DFT results

crystal, space group, case, method, remark, result, experiment
cubic BaF2, Fm-3m, started as C2/m, r2SCAN, -, VRH shear modulus G 25.80 GPa; VRH Young's modulus 67.97 GPa; single-crystal elastic constant C11 95.12 GPa; single-crystal elastic constant C12 45.52 GPa; single-crystal elastic constant C44 26.48 GPa, "shear modulus = 25.5 GPa (298 K, ultrasonic pulse superposition), Young's modulus = 65.6 GPa (295 K, Hill average of single-crystal elastic constants), C11 = 91.99 GPa (single crystal, 298 K), C12 = 40 GPa (single crystal, 300 K, adiabatic), C44 = 25.68 GPa (single crystal, 298 K)"
RbCdAlBr6, P312, -, PET-OMAD-S (machine-learned potential), -, VRH shear modulus G 7.04 GPa; VRH Young's modulus 18.38 GPa; single-crystal elastic constant C11 33.03 GPa; single-crystal elastic constant C12 16.92 GPa; single-crystal elastic constant C13 6.82 GPa; single-crystal elastic constant C33 21.28 GPa, -
AuY4Zn, "P4/mmm, tetragonal", -, MACE-MPA-0 (machine-learned potential), -, VRH shear modulus G 25.29 GPa; VRH Young's modulus 65.38 GPa; single-crystal elastic constant C11 86.12 GPa; single-crystal elastic constant C12 32.55 GPa; single-crystal elastic constant C13 40.62 GPa; single-crystal elastic constant C33 73.00 GPa, -
Al2In3SbSe6, "C2/m, monoclinic", -, PET-MAD-S 1.6 (machine-learned potential), -, VRH shear modulus G 22.65 GPa; VRH Young's modulus 58.86 GPa; Hill-averaged Poisson ratio 0.299; isotropic aggregate VP 3.787 km s⁻¹; transverse sound velocity vt of the polycrystalline aggregate 2.026 km s⁻¹; θD from elastic constants 230.6 K, -
CsInO2, R-3m, -, PBEsol+D3, -, VRH shear modulus G 48.59 GPa; VRH Young's modulus 124.8 GPa; single-crystal elastic constant C11 184.2 GPa; single-crystal elastic constant C12 69.91 GPa; single-crystal elastic constant C13 47.74 GPa, -
MgSe2Te3Zn4, "I-4m2, tetragonal", -, SevenNet-0 (machine-learned potential), -, VRH shear modulus G 16.99 GPa; VRH Young's modulus 45.23 GPa; single-crystal elastic constant C11 71.19 GPa; single-crystal elastic constant C12 24.63 GPa; single-crystal elastic constant C13 37.85 GPa; single-crystal elastic constant C33 59.57 GPa, -
CdInPSe, "R3m, rhombohedral", -, PET-OMAD-S (machine-learned potential), -, VRH shear modulus G 23.08 GPa; VRH Young's modulus 61.04 GPa; single-crystal elastic constant C11 93.57 GPa; single-crystal elastic constant C12 40.55 GPa; single-crystal elastic constant C13 36.18 GPa; single-crystal elastic constant C33 102.3 GPa, -
CoGe2Hf2Zn, "P3m1, trigonal", -, MACE-MPA-0 (machine-learned potential), -, VRH shear modulus G 71.07 GPa; VRH Young's modulus 182.4 GPa; single-crystal elastic constant C11 240.2 GPa; single-crystal elastic constant C12 117.4 GPa; single-crystal elastic constant C13 89.01 GPa; single-crystal elastic constant C33 202.8 GPa, -
AgGaTe2 (silver gallium telluride), "P-4m2, tetragonal", -, PBEsol, -, VRH shear modulus G 15.97 GPa; VRH Young's modulus 43.21 GPa; single-crystal elastic constant C11 69.40 GPa; single-crystal elastic constant C12 33.12 GPa; single-crystal elastic constant C13 42.53 GPa; single-crystal elastic constant C33 65.55 GPa, -
NaFeO6Br, P312, -, MACE-MPA-0+D3(BJ) (machine-learned potential), doubtful: it relaxed to a cell whose proportions differ from the given one's by over 8%, VRH shear modulus G 23.75 GPa; VRH Young's modulus 63.11 GPa; single-crystal elastic constant C11 144.4 GPa; single-crystal elastic constant C12 70.62 GPa; single-crystal elastic constant C13 40.01 GPa; single-crystal elastic constant C33 53.64 GPa, -
MoPtW2, "P4/mmm, tetragonal", -, PET-MAD-S 1.6 (machine-learned potential), -, VRH shear modulus G 88.78 GPa; VRH Young's modulus 239.3 GPa; single-crystal elastic constant C11 330.5 GPa; single-crystal elastic constant C12 231.0 GPa; single-crystal elastic constant C13 224.5 GPa; single-crystal elastic constant C33 337.3 GPa, -
Cl6MgSbTl, "P312, trigonal", -, PET-OMat-S (machine-learned potential), -, VRH shear modulus G 6.05 GPa; VRH Young's modulus 16.15 GPa; single-crystal elastic constant C11 32.24 GPa; single-crystal elastic constant C12 18.53 GPa; single-crystal elastic constant C13 11.03 GPa; single-crystal elastic constant C33 15.55 GPa, -
AuCuHfZn, "F-43m, cubic", -, PET-OMat-S (machine-learned potential), -, VRH shear modulus G 22.10 GPa; VRH Young's modulus 62.79 GPa; single-crystal elastic constant C11 142.3 GPa; single-crystal elastic constant C12 127.0 GPa; single-crystal elastic constant C44 43.34 GPa; Hill-averaged Poisson ratio 0.421, -
Ta2Nb2AsBi3, Pmm2, -, PET-OMat-S (machine-learned potential), -, VRH shear modulus G 49.97 GPa; VRH Young's modulus 131.8 GPa; Hill-averaged Poisson ratio 0.319; isotropic aggregate VP 3.994 km s⁻¹; transverse sound velocity vt of the polycrystalline aggregate 2.060 km s⁻¹; θD from elastic constants 245.0 K, -
Fr4ZnAs2, R-3m, -, PBEsol, -, VRH shear modulus G 6.18 GPa; VRH Young's modulus 16.06 GPa; single-crystal elastic constant C11 22.73 GPa; single-crystal elastic constant C12 9.90 GPa; single-crystal elastic constant C13 6.29 GPa; single-crystal elastic constant C33 29.66 GPa, -
Cd4S2Te3Zn, "R3m, rhombohedral", -, Stillinger-Weber (force field), -, VRH shear modulus G 24.48 GPa; VRH Young's modulus 62.99 GPa; single-crystal elastic constant C11 81.23 GPa; single-crystal elastic constant C12 31.93 GPa; single-crystal elastic constant C13 31.36 GPa; single-crystal elastic constant C33 91.37 GPa, -